* Hf2Au3 (I4/mmm): PET-OMat-S (machine-learned potential) polycrystalline shear modulus in the Voigt-Reuss-Hill approximation 30.06 GPa, Young's modulus (Voigt–Reuss–Hill average) 84.33 GPa, elastic constant C11 155.6 GPa, elastic constant C12 145.8 GPa, elastic constant C13 129.4 GPa, elastic constant C33 178.3 GPa
* triclinic Zn2MnNbO6 (P1): HSE polycrystalline shear modulus in the Voigt-Reuss-Hill approximation 77.10 GPa, Young's modulus (Voigt–Reuss–Hill average) 200.2 GPa, maximum local spin moment 3.470 μB, VRH Poisson's ratio 0.298, longitudinal wave velocity of the polycrystalline aggregate 6.798 km s⁻¹, S-wave velocity of the polycrystalline material 3.645 km s⁻¹
* CsY2Br7 (Cmmm): r²SCAN polycrystalline shear modulus in the Voigt-Reuss-Hill approximation 13.91 GPa, Young's modulus (Voigt–Reuss–Hill average) 35.89 GPa, VRH Poisson's ratio 0.290, longitudinal wave velocity of the polycrystalline aggregate 3.441 km s⁻¹, S-wave velocity of the polycrystalline material 1.872 km s⁻¹, ΘD (elastic) 187.6 K
* monoclinic Ca2N2I (C2/c): PET-OMat-S (machine-learned potential) polycrystalline shear modulus in the Voigt-Reuss-Hill approximation 20.65 GPa, Young's modulus (Voigt–Reuss–Hill average) 52.86 GPa, VRH Poisson's ratio 0.280, longitudinal wave velocity of the polycrystalline aggregate 4.202 km s⁻¹, S-wave velocity of the polycrystalline material 2.324 km s⁻¹, ΘD (elastic) 282.1 K
* monoclinic Ag2Al2STe3 (C2): HSE polycrystalline shear modulus in the Voigt-Reuss-Hill approximation 18.45 GPa, Young's modulus (Voigt–Reuss–Hill average) 49.04 GPa, VRH Poisson's ratio 0.329, longitudinal wave velocity of the polycrystalline aggregate 3.788 km s⁻¹, S-wave velocity of the polycrystalline material 1.912 km s⁻¹, ΘD (elastic) 209.8 K
* monoclinic Ni3Se4O10Cl2 (C2/m): GGA-PBEsol (remark: not the ground state) polycrystalline shear modulus in the Voigt-Reuss-Hill approximation 27.55 GPa, Young's modulus (Voigt–Reuss–Hill average) 68.91 GPa, maximum local spin moment 1.547 μB, VRH Poisson's ratio 0.250
* tetragonal Ca4GeTeSe4 (I4/m): PET-OMAD-S (machine-learned potential) polycrystalline shear modulus in the Voigt-Reuss-Hill approximation 31.03 GPa, Young's modulus (Voigt–Reuss–Hill average) 76.72 GPa, ω_max(Γ) of the simulation cell 211.5 cm-1, energy relative to the composition-weighted average of Ca4GeSe5 and Ca4GeTe5 in their I4 forms 6.943 meV atom⁻¹, VRH Poisson's ratio 0.236, longitudinal wave velocity of the polycrystalline aggregate 4.537 km s⁻¹
* orthorhombic Cr2WPt (Ama2): SevenNet-0 (machine-learned potential) polycrystalline shear modulus in the Voigt-Reuss-Hill approximation 40.64 GPa, Young's modulus (Voigt–Reuss–Hill average) 115.8 GPa, ω_max(Γ) of the simulation cell 265.4 cm-1, energy relative to the composition-weighted average of Cr3Pt and W3Pt in their Pm-3n forms 18.95 meV atom⁻¹, VRH Poisson's ratio 0.425, longitudinal wave velocity of the polycrystalline aggregate 4.658 km s⁻¹
* tetragonal Co3Pt4Cu (P4/mmm): MACE-MPA-0 (machine-learned potential) polycrystalline shear modulus in the Voigt-Reuss-Hill approximation 97.39 GPa, Young's modulus (Voigt–Reuss–Hill average) 254.8 GPa, elastic constant C11 396.1 GPa, elastic constant C12 106.9 GPa, elastic constant C13 176.3 GPa, elastic constant C33 286.1 GPa
* cubic Mg3CdS4 (P-43m): PBEsol0 polycrystalline shear modulus in the Voigt-Reuss-Hill approximation 19.70 GPa, Young's modulus (Voigt–Reuss–Hill average) 53.52 GPa, energy relative to the composition-weighted average of CdS and MgS in their F-43m forms -1.043 meV atom⁻¹, VRH Poisson's ratio 0.358, longitudinal wave velocity of the polycrystalline aggregate 5.593 km s⁻¹, S-wave velocity of the polycrystalline material 2.627 km s⁻¹
* tetragonal SmZn2Al2 (I4/mmm): SevenNet-l3i5 (machine-learned potential) (remark: not the ground state) polycrystalline shear modulus in the Voigt-Reuss-Hill approximation 25.27 GPa, Young's modulus (Voigt–Reuss–Hill average) 68.70 GPa, elastic constant C11 109.1 GPa, elastic constant C12 69.84 GPa, elastic constant C13 65.31 GPa, elastic constant C33 112.7 GPa
* tetragonal BeZn4S5 (I-4m2): PET-OMAD-S (machine-learned potential) polycrystalline shear modulus in the Voigt-Reuss-Hill approximation 38.33 GPa, Young's modulus (Voigt–Reuss–Hill average) 98.98 GPa, elastic constant C11 137.4 GPa, elastic constant C12 34.08 GPa, elastic constant C13 63.32 GPa, elastic constant C33 115.3 GPa
* tetragonal Hf5C4N (I4/m): PET-OMat-S (machine-learned potential) polycrystalline shear modulus in the Voigt-Reuss-Hill approximation 179.8 GPa, Young's modulus (Voigt–Reuss–Hill average) 432.6 GPa, elastic constant C11 498.5 GPa, elastic constant C12 118.7 GPa, elastic constant C13 108.3 GPa, elastic constant C33 514.1 GPa
* rock-salt KI: r²SCAN polycrystalline shear modulus in the Voigt-Reuss-Hill approximation 6.65 GPa, Young's modulus (Voigt–Reuss–Hill average) 16.92 GPa, elastic constant C11 30.42 GPa, elastic constant C12 3.40 GPa, elastic constant C44 3.96 GPa, VRH Poisson's ratio 0.273; vs expt.: shear modulus = 6.2 GPa (cubic), Young's modulus = 15.34 GPa (NaCl structure, polycrystal, 298 K, Voigt-Reuss-Hill average of single-crystal constants, from single-crystal elastic constants), C11 = 27.1 GPa (cubic, single crystal, 300 K), C12 = 4.36 GPa (NaCl type, single crystal, 298 K, adiabatic), C44 = 3.7 GPa (295 K), Poisson's ratio = 0.29 (isotropic average of measured elastic constants)
* triclinic Zn2Lu2AlGaSe2Te6 (P1): SevenNet-l3i5 (machine-learned potential) polycrystalline shear modulus in the Voigt-Reuss-Hill approximation 11.96 GPa, Young's modulus (Voigt–Reuss–Hill average) 31.23 GPa, ω_max(Γ) of the simulation cell 309.8 cm-1, energy relative to the composition-weighted average of ZnLuAlSeTe3 and ZnLuGaSeTe3 in their P1 forms 0.023 meV atom⁻¹, VRH Poisson's ratio 0.305, longitudinal wave velocity of the polycrystalline aggregate 2.817 km s⁻¹
* trigonal NbMo3N4 (P3m1): PET-MAD-S 1.6 (machine-learned potential) polycrystalline shear modulus in the Voigt-Reuss-Hill approximation 164.1 GPa, Young's modulus (Voigt–Reuss–Hill average) 407.2 GPa, elastic constant C11 439.0 GPa, elastic constant C12 164.5 GPa, elastic constant C13 151.4 GPa, elastic constant C33 550.6 GPa
* NaMgCuF6 (P312): GGA-PBEsol polycrystalline shear modulus in the Voigt-Reuss-Hill approximation 21.69 GPa, Young's modulus (Voigt–Reuss–Hill average) 55.45 GPa, elastic constant C11 101.5 GPa, elastic constant C12 42.86 GPa, elastic constant C13 23.38 GPa, elastic constant C33 40.85 GPa
* monoclinic Mg5Pd6Sn (P2/m): SevenNet-0 (machine-learned potential) (remark: doubtful) polycrystalline shear modulus in the Voigt-Reuss-Hill approximation 18.05 GPa, Young's modulus (Voigt–Reuss–Hill average) 51.03 GPa, VRH Poisson's ratio 0.413, longitudinal wave velocity of the polycrystalline aggregate 4.079 km s⁻¹, S-wave velocity of the polycrystalline material 1.566 km s⁻¹, ΘD (elastic) 207.6 K
* monoclinic Y2ScIn3Se6 (C2/m): GGA-PBEsol polycrystalline shear modulus in the Voigt-Reuss-Hill approximation 26.08 GPa, Young's modulus (Voigt–Reuss–Hill average) 65.34 GPa, VRH Poisson's ratio 0.253, longitudinal wave velocity of the polycrystalline aggregate 3.784 km s⁻¹, S-wave velocity of the polycrystalline material 2.176 km s⁻¹
* RhGaO4 (I41md): SevenNet-l3i5 (machine-learned potential) polycrystalline shear modulus in the Voigt-Reuss-Hill approximation 64.93 GPa, Young's modulus (Voigt–Reuss–Hill average) 175.2 GPa, elastic constant C11 332.0 GPa, elastic constant C12 61.09 GPa, elastic constant C13 154.4 GPa, elastic constant C33 379.1 GPa
* rhombohedral Pb4Sn3S7 (R3m): GGA-PBEsol polycrystalline shear modulus in the Voigt-Reuss-Hill approximation 33.51 GPa, Young's modulus (Voigt–Reuss–Hill average) 84.79 GPa, elastic constant C11 102.9 GPa, elastic constant C12 30.71 GPa, elastic constant C13 46.89 GPa
* monoclinic W5Ag2 (C2/m): PET-OMAD-S (machine-learned potential) polycrystalline shear modulus in the Voigt-Reuss-Hill approximation 72.35 GPa, Young's modulus (Voigt–Reuss–Hill average) 196.4 GPa, VRH Poisson's ratio 0.357, longitudinal wave velocity of the polycrystalline aggregate 4.389 km s⁻¹, S-wave velocity of the polycrystalline material 2.068 km s⁻¹, ΘD (elastic) 275.5 K
* rhombohedral ZrTaCoNi3 (R3m): PET-OMat-S (machine-learned potential) polycrystalline shear modulus in the Voigt-Reuss-Hill approximation 69.10 GPa, Young's modulus (Voigt–Reuss–Hill average) 184.5 GPa, ω_max(Γ) of the simulation cell 359.6 cm-1, energy relative to the composition-weighted average of ZrTaCo4 and ZrTaNi4 in their F-43m forms -4.089 meV atom⁻¹, VRH Poisson's ratio 0.335, longitudinal wave velocity of the polycrystalline aggregate 5.150 km s⁻¹
* AuAlS2 (Ibam): HSE06+D3 polycrystalline shear modulus in the Voigt-Reuss-Hill approximation 15.17 GPa, Young's modulus (Voigt–Reuss–Hill average) 37.75 GPa, VRH Poisson's ratio 0.244